At the MEAM (force field) level, AlN (P6₃/mmc) (-0.75% [11-20] uniaxial strain) shows a volume of 9 Å³/atom. Measurements on unstrained AlN (P63mc) find a volume of 10.43 Å³/atom (diffraction).
At the MACE-MPA-0 (machine-learned potential) level, Pb₃C₂Ge (P3m1) shows a volume of 23 Å³/atom.
According to LAK, NbZrO₄ (P-4m2) has a density of states within about 0.2 eV of the Fermi level of 0.657 states/eV per atom.
According to PBE, PbGe₇ (P3m1) has a formation energy of 0.1 eV/atom.
According to r2SCAN, WMn₃Co₄P₄ (Pm) (+2.25% isotropic strain within the (100) plane) has a density of states within about 0.4 eV of the Fermi level of 0.432 states/eV per atom, a spin polarisation near the Fermi level of -7.44 % and a largest spin moment on one atom of 3.454 μB.
According to PBE+D4, BiSbTe₃ (R3m) has a formation energy of -0.2 eV/atom.
At the PBE level, PtCo₂Al₆ (P4/mmm) (at 2 gigapascals) shows a change in volume of -1.566 %.
According to GW (G₀W₀@PBE), cubic SrTiO₃ has a theoretical band gap of 3.3 eV. Measurements on it find a band gap of 3.2 eV (bulk).
According to r2SCAN, AgBiV4O12 (P-1) has a theoretical smallest direct gap of 1.665 eV.
According to r2SCAN, PdAuSn₈ (C222) has a volume of 25 Å³/atom.
At the LDA level, Ti₃Bi (P6₃/mmc) shows a density of states within about 0.2 eV of the Fermi level of 1.510 states/eV per atom.
According to PET-OMat-S (machine-learned potential), Hf₃ZrN₄ (C2/m) has a shear modulus (Hill average) of 134.4 GPa, a Young's modulus (Hill average) of 341.7 GPa, a Poisson's ratio (Hill average) of 0.272, a longitudinal speed of sound in a polycrystal of 5.967 km/s, a transverse speed of sound in a polycrystal of 3.341 km/s and an elastic Debye temperature of 486.7 K.